La21Mn8C12Sb7 (Fm-3m): calculated and measured properties

### Volume
| source | value | notes |
|---|---|---|
| DFT (r2SCAN) | 23.86 Å³/atom | calculated |
| lab | 23.32 Å³/atom | 295 K, diffraction |